| compound | space group | system | expt. | functional | remark | result |
|---|---|---|---|---|---|---|
| nickel manganese tin oxide (NiMn2SnO6) | No. 146 | (0001) biaxial strain, ε = +3% | - | MACE-MPA-0 (machine-learned potential) | - | volume 11.4 Å³/atom |
| Al4AsP2Sb | No. 6 | - | - | PBE | doubtful | mean electron mass 0.22 m_e |
| GeS2Se6Sn3 | No. 164 | (0001) biaxial strain, ε = -0.8% | - | PBE+D3(BJ) | - | energy relative to the unstrained cell 1.267 meV/atom; mean in-plane stress, positive in tension -1.042 GPa |
| hexagonal yttrium orthoaluminate | - | under uniaxial strain of -0.8% in the [1-100] direction | - | r2SCAN | - | hole mass (harmonic mean over directions) 1.230 m_e; energy relative to the unstrained cell 0.471 meV/atom; uniaxial stress, positive in tension -1.433 GPa |
| Ge3Si4Sn | No. 25 | - | - | LDA | - | lattice constant a 3.968 Å; lattice constant b 3.969 Å; lattice constant c 11.25 Å; density 4.207 g/cm³; mean distance to the nearest neighbour 2.410 Å |
| gallium selenide | No. 12 | - | GaSe (hexagonal layered): smallest direct gap 2.2 eV | r²SCAN+rVV10 | - | computed smallest direct gap 1.817 eV |
| hafnium niobium nitride (Hf2NbN3) | No. 164 | - | - | PET-OMat-S (machine-learned potential) | - | volume 11.5 Å³/atom |
| tantalum molybdenum telluride (TaMoTe4) | No. 187 | (0001) biaxial strain, ε = +2.4% | - | LDA | - | volume 25.1 Å³/atom |
| Zn2TiGeO6 | R3 | - | - | PBEsol | doubtful: it includes the strain energy of another functional's geometry | energy of formation -2.02 eV/atom |
| lutetium cobalt germanide (LuCo9Ge2) | No. 141 | - | - | PBE | - | largest spin moment on one atom 1.210 μB |
| In2AlSb2As | P3m1 | - | - | PET-OMat-S (machine-learned potential) | - | volume 32.0 Å³/atom |
| O9TeW2 | No. 65 | - | - | PET-MAD-S 1.6 (machine-learned potential) | - | volume 14.8 Å³/atom |
| AsMg2PZn | No. 156 | - | - | LDA | - | lowest optical phonon at the zone centre (negative if imaginary) 128.0 cm⁻¹ |
| B2O7Sc2Sr | No. 155 | - | - | MACE-MPA-0 (machine-learned potential) | - | lowest optical phonon at the zone centre (negative if imaginary) 44.25 cm⁻¹ |
| indium gallium nitride (InGa2N3) | No. 119 | - | - | PBE+D3(BJ) | - | mean electron mass 0.07 m_e |
| NbMoS3 | P21/m | +2.25% shear strain between [001] and [010] | - | GFN1-xTB (tight binding) | - | density of states within about 0.2 eV of the Fermi level 0.408 states/eV per atom; energy relative to the unstrained cell 1.060 meV/atom; shear stress 0.879 GPa |
| magnesium zinc oxide (MgZn3O4) | No. 156 | uniaxial [0001] strain of -3%, laterally clamped | Mg0.25Zn0.75O (alloy, wurtzite, P63mc): band gap 3.8 eV (film, 300 K, optical absorption) | HSE06@PBE | - | computed smallest direct gap 2.997 eV |
| intermetallic NbWMo3 | No. 42 | (001) biaxial strain, ε = +2% | - | PBEsol | - | volume 16.1 Å³/atom |
| Sn2Si3Ge5 | I-4m2 | +2.4% biaxial strain in the (001) plane | - | HSE06 | - | computed smallest direct gap 0.471 eV |
| tin lead selenide (SnPbSe2) | No. 166 | - | - | PBE | without LO-TO splitting | top optical phonon 136 cm-1 |
| CHf4N2 | No. 119 | (100) biaxial strain, ε = -0.8% | - | PET-MAD-S 1.6 (machine-learned potential) | - | energy relative to the unstrained cell 2.569 meV/atom; mean in-plane stress, positive in tension -3.907 GPa |
| germanium monosulfide | No. 160 | (0001) in-plane biaxial strain of -4.5%, no out-of-plane cell relaxation | - | RPBE | doubtful: it relaxed to a cell whose proportions differ from the given one's by over 8% | lowest optical phonon at the zone centre (negative if imaginary) 171.3 cm⁻¹ |
| intermetallic PtCuAl4 | No. 65 | at p = 12 GPa | - | PBEsol | - | computed band gap 0.00 eV |
| lead zinc telluride (PbZnTe2) | No. 187 | at p = 1.5 GPa | - | PET-MAD-S 1.6+D3(BJ) (machine-learned potential) | - | volume 34.8 Å³/atom |